Computed values

RbZr2Ti4Si10AsTe in Imm2 was studied in r²SCAN, where its V/N equals 17.4 A^3/atom.
hollandite TiO2 in I4/m was studied in r²SCAN, where its V/N equals 12.8 A^3/atom. Experimentally, TiO2 (P42/mnm) has a volume of 10.38 Å³/atom (diffraction).
Within r²SCAN+rVV10, Cd$_2$Sn$_2$TeI$_6$ in P$\bar{3}$m1 is found to have a V/N of 36.5 A^3/atom.
Within r²SCAN, MgFeIr2 in P4/mmm is found to have a V/N of 14.1 A^3/atom.
In$_3$W$_2$Se$_7$ in P$\bar{6}$ was studied in vdW-DF3-opt2, where its V/N equals 25.5 A^3/atom.
Within GGA-PBEsol, LiHfAl$_2$ in Fm$\bar{3}$m is found to have a V/N of 17.2 A^3/atom.
InSiAsO$_6$ in P312 was studied in r²SCAN, where its V/N equals 10.0 A^3/atom.
Nb7Co6Au8Sn7 in Amm2 was studied in r²SCAN+rVV10, where its V/N equals 17.4 A^3/atom.
Within r²SCAN, MgInF5 in P-1 is found to have a V/N of 13.8 A^3/atom.
Cd2ClHOS in #166 was studied in HSE06+D3, where its V/N equals 16.5 A^3/atom.
SrLu$_2$O$_4$ in Pnma was studied in r²SCAN, where its V/N equals 13.9 A^3/atom.
ZrTc$_2$ in Fd$\bar{3}$m was studied in r²SCAN, where its V/N equals 17.0 A^3/atom. As measured, ZrTc2 (P63/mmc) has a volume of 17.01 Å³/atom (diffraction).
Within r²SCAN, CsBa$_7$Hf$_8$N$_{16}$ in Amm2 is found to have a V/N of 18.1 A^3/atom.
Within r²SCAN, Mg$_2$Ni$_6$C in Fm$\bar{3}$m is found to have a V/N of 11.0 A^3/atom.
Na$_2$Sc$_{24}$Sb$_6$N$_{21}$ in C2/m was studied in r²SCAN, where its V/N equals 14.9 A^3/atom.
Within r²SCAN+rVV10, Ag2CdSnSe2S2 in Pm is found to have a V/N of 22.9 A^3/atom.
Within r²SCAN, Ga$_2$S$_3$ in C222 is found to have a V/N of 21.3 A^3/atom. When Ga2S3 (Cc) is measured, the volume is 21.34 Å³/atom (294 K, diffraction).
Lu$_6$Ni$_{16}$Ge$_7$ in Fm$\bar{3}$m was studied in r²SCAN, where its V/N equals 13.9 A^3/atom.
Mg$_6$NiO$_8$ in Fm$\bar{3}$m was studied in r²SCAN+U, where its V/N equals 9.6 A^3/atom.
Within r²SCAN, Hf$_2$TaW$_3$ in R$\bar{3}$m is found to have a V/N of 18.6 A^3/atom.
Within r²SCAN, Hf$_9$Pd$_4$Au in P4/mmm is found to have a V/N of 19.4 A^3/atom.
Within LDA, WO3 in Amm2 is found to have a V/N of 13.6 A^3/atom. Experimentally, WO3 (P21/c) has a volume of 13.24 Å³/atom (diffraction).
Within r²SCAN, Li$_2$Mg$_3$Ge$_2$Se$_8$ in P$\bar{4}$ is found to have a V/N of 25.1 A^3/atom.
NaPtGa$_2$ in Pnma was studied in r²SCAN+rVV10, where its V/N equals 17.9 A^3/atom.
Within HSE06+D3, SrAg$_2$GeS$_4$ in I$\bar{4}$2m is found to have a V/N of 21.4 A^3/atom.
K$_5$Au$_3$Hf$_4$O$_{12}$ in C2/m was studied in r²SCAN, where its V/N equals 15.4 A^3/atom.
Be4TeSe3 in Pmm2 was studied in r²SCAN+rVV10, where its V/N equals 18.3 A^3/atom.
microcline (KAlSi$_3$O$_8$) was studied in GGA-PBEsol, where its V/N equals 14.1 A^3/atom.
ScNbN$_2$ in P6$_3$/mmc was studied in r²SCAN, where its V/N equals 10.8 A^3/atom.
ScRhTe in P6$_3$mc was studied in r²SCAN, where its V/N equals 20.1 A^3/atom.
MgIr$_2$P$_2$ in I4/mmm was studied in r²SCAN, where its V/N equals 14.9 A^3/atom.
Cd$_2$InGaGe$_2$N$_6$ in P2$_1$ was studied in r²SCAN, where its V/N equals 13.2 A^3/atom.